DFT results

Mg<sub>2</sub>PbSnTe<sub>4</sub> (Pmm2) by PBEsol -> bulk modulus 47 GPa
Ca<sub>2</sub>BiSbO<sub>6</sub> (C2/m) by SevenNet-0+D3(BJ) (machine-learned potential) -> bulk modulus 128 GPa
SnGe2SiO8 (Immm) by PET-OMAD-S (machine-learned potential) -> bulk modulus 219 GPa
MgSn<sub>3</sub>S<sub>2</sub>Se<sub>2</sub> (R-3m) by PET-OMAD-S (machine-learned potential) -> bulk modulus 57 GPa
ScGa<sub>2</sub>AlN<sub>4</sub> (P-42m) by PBEsol -> bulk modulus 177 GPa
Pb<sub>3</sub>CGe<sub>2</sub> (I-4m2) by HSE06 -> bulk modulus 53 GPa
Mg4CuSi (I422) by PBEsol -> bulk modulus 60 GPa
Mg<sub>2</sub>GeO<sub>4</sub> (I-42m) by AM05 -> bulk modulus 71 GPa; vs experiment: Mg2GeO4 (Pnma): bulk modulus 120 GPa (Brillouin spectroscopy)
Al<sub>2</sub>Ga<sub>3</sub>N<sub>4</sub>P (Imm2) by PET-OMat-S (machine-learned potential) -> bulk modulus 140 GPa
Pb<sub>3</sub>Zn<sub>2</sub>S<sub>5</sub> (C2/m) by PET-OMAD-S (machine-learned potential) -> bulk modulus 31 GPa
In<sub>5</sub>Ga<sub>2</sub>P<sub>3</sub>As<sub>4</sub> (R3m) by PET-MAD-S 1.6 (machine-learned potential) -> bulk modulus 61 GPa
Ti<sub>2</sub>V<sub>2</sub>CN<sub>3</sub> (Imm2) by PET-OMat-S (machine-learned potential) -> bulk modulus 275 GPa
MoWRh4Cu2 (Cmmm) by PBEsol (remark: doubtful: it relaxed to a cell whose proportions differ from the given one's by over 8%) -> bulk modulus 279 GPa
NaGeSb (P3m1) by PET-MAD-S 1.6+D3(BJ) (machine-learned potential) -> bulk modulus 32 GPa
MoAuZn (P4mm) by HSE06 -> bulk modulus 164 GPa
P<sub>8</sub>Se<sub>3</sub>S (Cm) by rVV10 -> bulk modulus 28 GPa
Ge<sub>3</sub>SnO<sub>6</sub> (R-3) by MACE-MPA-0 (machine-learned potential) -> bulk modulus 90 GPa
Cd<sub>3</sub>HgZn<sub>2</sub>TeSe<sub>5</sub> (Cm) by Stillinger-Weber (force field) -> bulk modulus 57 GPa
Ba<sub>4</sub>Ir<sub>2</sub>Pt<sub>2</sub>C<sub>3</sub>N (Fmmm) by PBEsol -> bulk modulus 100 GPa
bcc Sr by PBEsol -> bulk modulus 13 GPa; vs experiment: Sr (Fm-3m): bulk modulus 11.61 GPa
SnGe2Si6C (Cm) by PET-MAD-S 1.6 (machine-learned potential) -> bulk modulus 89 GPa
YCuP (P-6m2) by HISS -> bulk modulus 116 GPa
ZrPdCuSn (F-43m) by HSE06 -> bulk modulus 141 GPa
Cd4ZnSe5 (I-4m2) by LC-ωPBE -> bulk modulus 64 GPa